Simulation summary

compound  symmetry  system  method  volume per atom [Å³/atom]  measured
Ba3PtO4  I4/mmm  -  PET-OMat-S+D3(BJ) (machine-learned potential)  18.4  -
ordered Ga0.25In0.75As  P2/m  -  DFT-PBEsol  21.9  -
CaNiAlSi2  I-4m2  -  MACE-MPA-0 (machine-learned potential)  16.6  -
SnGeSi4  Imm2  pressurized to 2 GPa  PET-OMat-S (machine-learned potential)  22.6  -
ordered Cd0.2Zn0.8S0.4Te0.6  R3m  -  DFT-HSE06  26.4  -
Tl3In2Cl2Br3  Cm  under biaxial strain of -1.2% in the (001) plane  DFT-r2SCAN  35.0  -
ordered Ga0.75Al0.25Sb  Amm2  +1.2% uniaxial deformation along [001]  SOGGA  28.5  -
ordered Ge0.25Si0.75  P3m1  under biaxial strain of +1.2% in the (0001) plane  DFT-r2SCAN  21.1  -
In3AlSb4  R3m  -  rMS-RPBEl  34.3  -
TaIrSi  F-43m  under biaxial strain of -0.75% in the (001) plane  PET-MAD-S 1.6 (machine-learned potential)  17.3  unstrained TaIrSi (Pnma): volume = 14.64 Å³/atom (diffraction)
AgC2N3  Pnma  -2% uniaxial strain along [001]  PET-MAD-S 1.6 (machine-learned potential)  14.5  unstrained AgC2N3 (Pnma): volume = 14.53 Å³/atom (diffraction)
ordered Zr0.5Ti0.5N  C2/m  -  DFT-PBEsol  10.7  -